Computed values

crystal & space group & case & functional & remark & result & measured \\
\hline
Ga2SbAs & P-4m2 & - & HSE06@PBE & - & theoretical band gap 0.9 eV & GaAs0.5Sb0.5 (alloy, F-43m): band gap = 0.81 eV \\
Ge3N8SiZn4 & P1, no. 1 & -1.2% uniaxial strain along [010] & DFT (PBE) & - & electron band mass 0.21 m₀ & - \\
PbSSeZn & P4/mmm, no. 123 & - & MACE-MPA-0 (machine-learned potential) & - & softest optical mode frequency at q = 0 (negative if unstable) -139.9 cm⁻¹ & - \\
rock-salt FNa & Fm-3m, no. 225 & +1.5% biaxial strain in the (111) plane & DFT (PBE) & - & elastic strain energy 1.242 meV/atom; ⟨σ_∥⟩ (tension positive) 1.281 GPa & - \\
C3Hf2N3Ti4 & Cm, no. 8 & - & r2SCAN meta-GGA & - & length of lattice vector a 16.05 angstrom; unit cell dimension b 3.115 angstrom; lattice parameter c 5.393 angstrom; mass density 8.188 g/cm³; average distance from each atom to its closest neighbor 2.172 angstrom; angle β between the conventional lattice vectors a and c 109.6 degrees & - \\
MoSe3TeW & P3m1, no. 156 & -2.4% uniaxial strain along [0001] & GLLB-SC & - & theoretical band gap 0.9 eV & - \\
titanium nitride TiN & P63/mmc, no. 194 & - & r2SCAN meta-GGA & - & DOS at E_F 0.509 states/eV per atom & - \\
tetragonal BaO3Ti & - & +0.5% uniaxial strain along [001] & HSE06 hybrid DFT & - & theoretical lowest direct band-gap energy E_dir 3.831 eV & unstrained BaO3Ti (tetragonal, P4mm): smallest direct gap = 3.05 eV (single crystal, 298 K, from k^2 extrapolation, optical absorption edge) \\
scandium chromium hydride ScCrH2 & Pmmm, no. 47 & - & PET-OMat-S (machine-learned potential) & - & arithmetic mean of the Voigt and Reuss shear moduli 25.93 GPa; Hill-averaged Young's modulus 70.19 GPa; Poisson's ratio from the Hill-averaged bulk and shear moduli 0.353; isotropic aggregate V_P 5.301 km s⁻¹; v_t (polycrystal) 2.524 km s⁻¹; Θ_D (elastic) 391.1 K & - \\
ruthenium cobalt silicide RuCo2Si6 & I4/mmm, no. 139 & - & PET-OMat-S (machine-learned potential) & - & arithmetic mean of the Voigt and Reuss shear moduli 57.75 GPa; Hill-averaged Young's modulus 154.5 GPa; elastic tensor component C11 218.9 GPa; elastic tensor component C12 102.7 GPa; elastic tensor component C13 143.9 GPa; elastic tensor component C33 213.8 GPa & - \\
ordered Al0.75In0.25P & P-43m, no. 215 & +1% uniaxial strain along [001], other dimensions held & DFT (PBEsol) & without LO-TO splitting & maximum zone-center phonon frequency (no LO-TO splitting) 419 cm⁻¹ & - \\
wurtzite AlSb & - & -2.25% uniaxial strain along [0001] & revPBE+D3(BJ) & - & volume 28 Å3/atom & unstrained AlSb (F-43m): volume = 28.86 Å³/atom (diffraction) \\
lithium copper titanium sulfide LiCuTi4S8 & F-43m, no. 216 & +1% uniaxial strain along [111] & r2SCAN meta-GGA & - & elastic strain energy 0.576 meV/atom; axial stress under uniaxial loading (tensile positive) 1.023 GPa & - \\
intermetallic Fe13Sn3 & Pm-3m, no. 221 & - & SevenNet-0 (machine-learned potential) & - & compression modulus 114 GPa & - \\
GeO2 & P41212, no. 92 & - & WC & - & heat of formation -1.6 eV atom⁻¹ & GeO2 (phase not stated): formation enthalpy = -551 kJ/mol (298 K) \\
Ti2Nb2CN3 & Pmmm & - & revTPSS & doubtful: the k-mesh, or the interpolation on it, may be too coarse & density of electronic states g(E) within roughly 0.2 eV on either side of the Fermi level 0.392 states/eV per atom & - \\
CuPt-ordered Ga0.5In0.5As & - & - & DFT (PBEsol) & - & volume 25 Å3/atom & - \\
Ce2ZrO6 & P-3m1 & - & r2SCAN+rVV10 & doubtful: it includes the strain energy of another functional's geometry & heat of formation -3.8 eV atom⁻¹ & - \\
AsGaInSb & Pmm2, no. 25 & -1.5% biaxial strain in the (001) plane & PET-MAD-S 1.6 (machine-learned potential) & - & volume 28 Å3/atom & - \\
Sc5GaN6 & P-6m2 & - & DFT (PBEsol) & without LO-TO splitting & maximum zone-center phonon frequency (no LO-TO splitting) 684 cm⁻¹ & - \\
rock-salt CsH & Fm-3m, no. 225 & - & DFT (PBEsol) & - & heat of formation -0.2 eV atom⁻¹ & formation enthalpy = -54.2 kJ/mol (at 298 K, from a table of recommended values) \\
Hf5C2N3 & R-3m & - & DFT (PBE) & - & volume 12 Å3/atom & - \\
tetragonal AgInS2 & - & - & DFT (PBEsol) & - & length of lattice vector a 5.801 angstrom; lattice parameter c 11.34 angstrom; mass density 4.992 g/cm³; average distance from each atom to its closest neighbor 2.486 angstrom; shortest interatomic distance involving Ag 2.508 angstrom & a = 5.828, c = 11.19 Å (chalcopyrite, 298 K, low-temperature form), density = 5 g/cm³ (chalcopyrite, X-ray) \\
S2SeTe3Zn6 & Cm, no. 8 & - & DFT-LDA & - & volume 23 Å3/atom & - \\